First-principles data

optB88-vdW predicts that CuAu-I ordered InGaAs2 in P-4m2 has a bulk modulus of 53 GPa.
mBJ gives TlSe-type TlInS2 (+4.5% shear strain between [001] and [100]) a theoretical direct band gap of 1.731 eV. As measured, unstrained TlInS2 (layered, C2/c) has a smallest direct gap of 2.58 eV (10 K, absorption and reflection spectroscopy).
BLYP predicts that CuAlC2O6 in R-3 has a me* of 1.35 mₑ.
DFT-PBE gives AgZrS2 in R3m a density of states N(E) averaged over approximately EF ± 0.2 eV of 0.418 states/eV per atom and an average Fermi velocity of 4.557 10⁵ m/s.
DFT-HSE06 predicts that an isolated sheet of Bi3ScSe3Te3 (remark: doubtful) has an E_vac − E_VBM of 6.2 eV.
DFT-HSE06 predicts that ZrC in R3m has a theoretical E_gap of 1.3 eV.
PBE+D3(BJ) gives TlSbO2 in P4mm (-0.75% biaxial strain in the (001) plane) a unit cell dimension a of 3.772 angstrom, a lattice parameter c of 5.209 angstrom, a theoretical density of 8.024 g/cc, a mean nearest-neighbor separation of 2.207 angstrom, a smallest first-neighbour distance of thallium of 2.530 angstrom and a longest Tl bond length in the first coordination shell of 2.530 angstrom.
DFT-r2SCAN gives hexagonal close-packed Zn (-1% uniaxial strain along [0001]) a frequency of the lowest Γ-point optical mode (negative values denote imaginary frequencies) of 81.28 cm-1.
DFT-PBEsol gives WMo2 in Fmmm (+1.5% uniaxial strain along [001]) a density of states N(E) averaged over approximately EF ± 0.2 eV of 0.576 states/eV per atom, an average Fermi velocity of 7.264 10⁵ m/s, a total energy per atom referenced to zero strain of 3.252 meV per atom and a uniaxial stress (+ tensile, − compressive) of 4.865 GPa.
vdW-DF-cx gives BaSrZr2O6 in Pmm2 (remark: doubtful) a me* of 0.48 mₑ.
PBE+D3 gives InBNP in P3m1 (remark: without LO-TO splitting) a highest optical phonon frequency at Γ of 915 cm-1.
DFT-PBE predicts that an isolated sheet of HfPtZr2Te8 has a formation energy per atom of -0.7 eV per atom.